Simulation summary

Ge1 Pt2 Si1 [P2_1/c], on the lattice of Ni2GeSi by PBE → calculated band gap E_g 0.0 eV
N6 Nb3 Ta2 Ti1 [P3m1], -0.8% biaxial strain in the (0001) plane by PBEsol → calculated band gap E_g 0.0 eV
Hf2 S8 Ti1 Zr1 [P2/m], +3.38% shear strain between [010] and [001] by LDA → calculated band gap E_g 0.2 eV
Mo1 O6 W1 [P4mm], +0.75% biaxial strain in the (001) plane by PBEsol (remark: doubtful: the gap is so narrow that the bands may be crossed or inverted) → calculated band gap E_g 0.1 eV
Co1 Pt3 Si4 [Pm], +1% biaxial strain in the (001) plane by AM05 → calculated band gap E_g 0.0 eV
RuIrO4 [Cmmm], -2.25% biaxial strain in the (100) plane, other dimensions held by vdW-DF2 → calculated band gap E_g 0.0 eV
Al3 In1 N4 [P3m1], at 8 GPa by GW (G0W0 from PBE) → calculated band gap E_g 2.7 eV
chalcopyrite CuGaSe2 [I-42d], +1% uniaxial strain along [110] by PBEsol+D3 (remark: doubtful: the gap is so narrow that the bands may be crossed or inverted) → calculated band gap E_g 0.1 eV; vs experimental value: unstrained CuGaSe2 (I-42d): band gap = 1.7 eV (experimental value quoted from Samanta)